Simulation summary

According to PET-OMat-S (machine-learned potential), LaIn2N3 in P-3m1 has an energy of formation of -0.27 eV per atom. At the EAM (force field) level, Fe2Co5Ni in P4/mmm shows a volume of 11.2 Å³ per atom. At the SevenNet-l3i5 (machine-learned potential) level, Li<sub>2</sub>La in Fd-3m shows an energy of formation of 0.08 eV per atom. According to PBEsol, LiBaP in P-6m2 has an energy of formation of -0.89 eV per atom. At the HSE06@PBE level, In2AlAs3 in Cc (+2% biaxial strain in the (010) plane) shows a theoretical band gap of 0.72 eV. At the PBE level, MgCd2S3 in P63mc shows a volume of 25.1 Å³ per atom. In the lab, TiPt (Pm-3m) at ambient pressure shows a volume of 16.26 Å³/atom (diffraction). According to MEAM (force field), B2 TiPt in Pm-3m (at 9 GPa) has a volume of 15.4 Å³ per atom. According to LDA, TiReTe<sub>4</sub> in P-6m2 has a theoretical band gap of 0.00 eV.